Calculated properties

1. tetragonal Zn2SO (P-4m2, #115): DFT-PBEsol calculated band-gap energy 0.44 eV [experimental value: ZnO0.5S0.5 (alloy): band gap 2.6 eV (film)]
2. 3R-WS2 (R3m): HSE06@PBE calculated band-gap energy 1.35 eV [experimental value: optical gap 2.07 eV (3R)]
3. Hf2Se3S, sheet: DFT-PBE calculated band-gap energy 0.67 eV
4. rhombohedral ordered Mg0.75Zn0.25O (11-20) surface (R-3m, #166), 7.5 Å film: hybrid DFT (HSE06) calculated band-gap energy 2.81 eV
5. tetragonal LiGaO2 (P4_12_12, #92): HSE06@PBE calculated band-gap energy 4.83 eV [experimental value: LiGaO2 (Pna21): band gap 5.6 eV (powder, optical band gap)]
6. monoclinic Pb2SnS3 (0 1 0) surface (P2_1/m, #11), 6.3 Å film: HSE06@PBE calculated band-gap energy 0.91 eV
7. zinc-blende SnC: GW (G0W0@PBE) calculated band-gap energy 1.42 eV
8. tetragonal TaO2 (1 1 0) surface (I4_1/amd, #141), 5.7 Å film: DFT-PBEsol calculated band-gap energy 0.00 eV [experimental value: TaO2 (P42/mnm): band gap 0.3 eV (film, spectroscopic ellipsometry)]
9. beta-Sn3N4 (P63/m), (0001) surface, 6.9 Å film: HSEsol calculated band-gap energy 0.90 eV [experimental value: bulk Sn3N4 (γ, spinel, Fd-3m): band gap 1.55 eV]
10. orthorhombic ordered Ge0.5Si0.5O2 (1 1 0) surface (C222_1, #20), 10.2 Å film: vdW-DF-cx calculated band-gap energy 3.94 eV
11. orthorhombic Cd3SSe2 (Imm2, #44): DFT (r2SCAN) calculated band-gap energy 1.19 eV
12. MgBrI (P3m1), sheet, 2 layers: DFT (r2SCAN) calculated band-gap energy 4.13 eV
13. wolframite-type MgWO4 (0 0 1) surface, 10.0 Å film: HSE06@PBE calculated band-gap energy 5.38 eV [experimental value: bulk MgWO4 (wolframite, P2/c): band gap 4.06 eV (direct, optical absorption)]
14. Al4GeO8 (C2/m), (001) surface, 15.1 Å film: LAK calculated band-gap energy 2.94 eV
15. trigonal ordered AlAs0.5P0.5 (P3m1, #156): HSE06@PBE calculated band-gap energy 2.30 eV
16. hexagonal BN (P-6m2, #187), isolated sheet, 1 layer: DFT (LDA) calculated band-gap energy 4.54 eV [experimental value: BN (P-6m2): optical gap 5.83 eV (film, 1 layer, UV-vis absorption)]
17. trigonal MgZn2Te3 (11-20) surface (P3m1, #156), 8.9 Å film: hybrid DFT (HSE06) calculated band-gap energy 2.76 eV
18. AlW2Mo3 (Pm): DFT-PBEsol calculated band-gap energy 0.00 eV
19. zinc-blende AlN (1 1 0) surface, 6.2 Å film: HSE06@PBE calculated band-gap energy 3.77 eV [experimental value: bulk AlN (zinc blende, F-43m): band gap 5.34 eV (indirect)]
20. HgZnSnS4 (I-4): GLLB-SC calculated band-gap energy 2.48 eV
21. CoPtAl2 (P4/mmm), (110) surface, 4.2 Å film: DFT-PBE calculated band-gap energy 0.00 eV
22. face-centered cubic Pd: rSCAN calculated band-gap energy 0.00 eV [experimental value: band gap 0 eV (a metal, no gap)]
23. Y3FeCu (P63/m): MS2 calculated band-gap energy 0.00 eV
24. Ti4S4TeSe3, sheet: DFT-PBE (remark: doubtful: the gap is so narrow that the bands may be crossed or inverted) calculated band-gap energy 0.13 eV